First-principles data

NaCl-type cadmium selenide / LDA (remark: doubtful) / DOS within ~0.2 eV of E_F 0.223 states/eV per atom
4H-Ge [P63/mmc], +3.38% shear strain between [1-100] and [0001] / GFN1-xTB (tight binding) / theoretical band gap E_g 0.0 eV
Cr2WMoN4 [P-3m1], P3m1 configuration, 18% heteroatomic pairs / MACE-MPA-0 (machine-learned potential) / total energy with respect to the P3m1 configuration with 9% unlike-atom pairs 10.68 meV/atom
GaS (gallium(II) sulfide) [R-3m], under biaxial strain of +2.4% in the (0001) plane, other dimensions fixed / r2SCANh / theoretical min. direct gap 1.872 eV; vs measured: GaS (3-layer polytype, R-3m): band gap 2.55 eV (film, room-temperature photoluminescence)
body-centered cubic molybdenum / revPBE / bulk modulus K 253 GPa; vs measured: bulk modulus 273 GPa (bcc, 298 K)
ordered Sc0.5In0.5N [P4/nmm] / WC / theoretical min. direct gap 0.587 eV
high quartz (silicon dioxide), -2.4% equibiaxial strain in (11-20) / GGA-PBEsol / CBM effective mass 0.53 m_e; vs measured: SiO2 (amorphous): electron mass 0.5 m_e (film, tunnelling effective mass, thermally grown thin oxide, Fowler-Nordheim tunnelling)
ordered Ge0.5Sn0.5O2 [Cmmm] / rigid-ion Morse (force field) / arithmetic mean of the Voigt and Reuss shear moduli 136.7 GPa / Hill-averaged Young's modulus 346.2 GPa
CdHg3S3Te [Pmm2] / r²SCAN / DOS within ~0.2 eV of E_F 0.336 states/eV per atom
wurtzite Si0.5Ge0.5 [P63mc], +0.8% equibiaxial strain in (10-10) / PBE0 / theoretical min. direct gap 1.714 eV
Zn5Ga [P-6m2] / PBEsol+D3(BJ) (remark: doubtful: the k-mesh, or the interpolation on it, may be too coarse) / DOS within ~0.2 eV of E_F 0.272 states/eV per atom
ordered GaSe0.75S0.25 [P3m1] / rev-vdW-DF2 / CBM effective mass 0.13 m_e
Sb2OTe2, two-dimensional crystal / HSE06@PBE / theoretical min. direct gap 1.610 eV
NbW [Pm-3m] / GGA-PBE / DOS within ~0.2 eV of E_F 0.623 states/eV per atom / mean Fermi velocity ⟨v_F⟩ 7.740 10⁵ m/s
KNaPbN2 [P-4m2], [110] axis strained uniaxially by +1.5% / GGA-PBEsol (remark: doubtful) / DOS within ~0.2 eV of E_F 0.171 states/eV per atom
KBiRu2O6 [P4/mmm] / revPBE / DOS within ~0.2 eV of E_F 0.496 states/eV per atom
ordered GaAs0.75P0.25 [Cm], under biaxial strain of -3% in the (001) plane, other dimensions fixed / GFN1-xTB (tight binding) / energy relative to the unstrained structure 19.38 meV/atom / ⟨σ_∥⟩ (tension positive) -4.793 GPa
LiMgAgSn [F-43m] / PET-MAD-S 1.6 (machine-learned potential) (remark: without LO-TO splitting) / highest-frequency Γ mode without LO–TO splitting 317 cm-1
GaAlN2 [P3m1] / GGA-PBEsol / formation energy from the elements -1.1 eV per atom
ordered W0.5Mo0.5Co3 [P-6m2], [0001] axis strained uniaxially by -2% / EAM (force field) / energy relative to the unstrained structure 4.320 meV/atom / uniaxial stress σ (positive in tension) -5.726 GPa
CsCl-type LiHg [Pm-3m], [110] axis strained uniaxially by +1.5% / PET-OMat-S (machine-learned potential) / volume 19 A^3/atom; vs measured: unstrained LiHg (Pm-3m): volume 17.76 Å³/atom (diffraction)
LuF3 (lutetium trifluoride) [P-3c1], [0001] axis strained uniaxially by +2.4% / GGA-PBEsol (remark: doubtful) / energy relative to the unstrained structure 3.628 meV/atom
MgZnNF [P-6m2] / GGA-PBEsol / a-axis lattice constant 3.510 Å / unit-cell parameter c 4.460 Å / mass density 4.282 g/cm³ / mean nearest-neighbour (NN) spacing 2.027 Å / minimum first-shell distance around Zn 2.027 Å / maximum first-shell bond length around zinc 2.230 Å
Ge3SSe5 [P3m1] / rev-vdW-DF2 / theoretical band gap E_g 0.0 eV